Calculated properties

* rock-salt YAs in Fm-3m: r²SCAN volume 24.7 Å³ per atom [experiment: volume = 24.21 Å³/atom (diffraction)]
* rhombohedral PbSnTe$_{2}$ in R$\bar{3}$m, #166: r2SCAN+rVV10 volume 33.0 Å³ per atom